WSeTe [P-6m2], substitutional indium impurity at the tungsten site (In_W) (next to 6 Se), 1/8 substitution | LDA (remark: doubtful: it includes the strain energy of another functional's geometry) | substitutional energy: 3.39 eV
Al2SbAs [P-4m2], substitutional tellurium impurity at the arsenic site (Te_As), 1/8 substitution | LDA (remark: doubtful) | cell spin magnetic moment: 0.000 Bohr magnetons | maximum atom-resolved spin moment: 0.000 Bohr magnetons
Cd2SSe [P3m1], Cl substituting for S, 11.1% Cl | PBEsol | theoretical largest eigenvalue gap in the neighborhood of the Fermi level: 0.601 eV | theoretical gap between the highest occupied and lowest unoccupied levels: 0.000 eV
delafossite PtCoO2, (11-20) slab, d_slab = 7.0 Å | PBEsol | surface formation energy: 1.88 J m-2
CdHgZnS3 [P3m1] | PBEsol (remark: doubtful: it includes the strain energy of another functional's geometry) | E_form: -0.50 eV per atom
GeTi2O6 [C2], (001) surface, 17.8 Å film | PBEsol | EA: 3.63 eV
manganese monoboride, (001) film, film thickness ~8 Å | r²SCAN | net magnetization: 1.22 Bohr magnetons per atom
NaBiTiSnO6 [R3] | MACE-MPA-0 (machine-learned potential) | B_0: 124 GPa
zinc metastannate [C2/m] | WC | conduction-band effective mass: 0.25 m_e
perovskite potassium magnesium fluoride [Pm-3m] | PET-OMat-S+D3(BJ) (machine-learned potential) | mean atomic volume: 12.9 Å^3/atom [lab value: volume 12.67 Å³/atom (diffraction)]
Ba3LaAs2 [C2/m], substitutional silver impurity at the arsenic site (Ag_As), 1/10 substitution | PET-OMat-S (machine-learned potential) | substitutional energy: 2.68 eV
Cu2Al3 [P-3m1], (10-11) surface, 8.8 Å film | PBEsol+D3(BJ) (remark: doubtful: it includes the strain energy of another functional's geometry) | surface formation energy: 1.74 J m-2
Ta2NbGe6 [C222], (001) slab, d_slab = 6.8 Å | r2SCAN+SOC (remark: doubtful: it includes the strain energy of another functional's geometry) | surface formation energy: 1.96 J m-2
α-quartz germanium dioxide [P3221], (0001) slab, d_slab = 7.7 Å | RPBE | E_vac − E_VBM: 7.96 eV
LiSbS2 [C2/c], (001) slab, d_slab = 10.9 Å | PET-OMat-S (machine-learned potential) | surface formation energy: 0.15 J m-2
In3PAs2 [Imm2], (100) slab, d_slab = 6.4 Å | PBEsol | theoretical minimum vertical band gap: 0.866 eV [lab value: bulk In3PAs2 (alloy, F-43m): band gap 0.7 eV (0 K, transmission edge and photoluminescence)]
RhNi2Al3 [C2/m], (001) surface, 6.2 Å film | MACE-MPA-0 (machine-learned potential) | surface formation energy: 1.45 J m-2
Zr2Ni2In [P4/mbm], (100) surface, 10.7 Å film | PBEsol | mean NN distance: 2.576 Å | separation of the film's two opposite outermost atomic planes: 9.124 Å | shortest interatomic distance: 2.451 Å
InAl2N3 [Cm], substitutional carbon impurity at the nitrogen site (C_N) (site 2 of 6), 1/18 substitution | PBEsol | cell spin magnetic moment: 1 Bohr magnetons | maximum atom-resolved spin moment: 0.286 Bohr magnetons
rutile vanadium dioxide, (100) slab, d_slab = 6.9 Å | PET-OMat-S (machine-learned potential) | surface formation energy: 1.04 J m-2
hexagonal close-packed palladium, (0001) slab, d_slab = 11.4 Å | PBEsol | vacuum work function: 5.43 eV [lab value: Pd (fcc, Fm-3m): work function 4.97 eV (photoelectric)]
α-gallium oxide [R-3c], (0001) slab, d_slab = 9.1 Å | revPBE | E_vac − E_VBM: 6.70 eV
MoSiO4 [Cmmm], (100) slab, d_slab = 6.3 Å | PBEsol | surface formation energy: 1.01 J m-2
Ni3In2Bi2 [C2/m] | r²SCAN | mean atomic volume: 19.6 Å^3/atom
nickel arsenide, (11-20) film, about 7 Å thick, with manganese in place of the outermost nickel | PBEsol | net magnetization: 0.56 Bohr magnetons per atom
yttrium tritelluride [Cmcm], sheet, 1L | vdW-DF-cx (remark: doubtful: it includes the strain energy of another functional's geometry) | E_form: -0.91 eV per atom
SnSi9 [I-4m2], Ga substituting for Sn, 1 in 5 | PBEsol | a-axis length: 3.896 Å | length of lattice vector c: 27.88 Å | average of the 4 shortest interatomic distances from the doping site: 2.405 Å | relative change in mean atomic volume: -0.832 %
orthorhombic zinc germanium nitride [Pna21] | PBE | theoretical band gap E_g: 2.06 eV [lab value: band gap 3.2 eV]
ScRuP [P-62m], neutral Sc vacancy, 27-atom cell | PBE | DOS within ~0.4 eV of E_F: 0.357 states/eV per atom
ScIn2AlO6 [Cm], neutral aluminum antisite on the indium site (Al_In) (6-fold site), 30-atom cell, μ_i = μ_i(pure element) | SevenNet-l3i5+D3(BJ) (machine-learned potential) | energy of formation: -3.05 eV
MgHgSe2 [P-4m2], substitutional antimony impurity at the selenium site (Sb_Se), 1/16 substitution | PET-MAD-S 1.6 (machine-learned potential) | substitutional energy: 2.09 eV
VAsBr [P3m1], sheet, 1L | PBE+D3(BJ) (remark: doubtful) | vacuum work function: 4.36 eV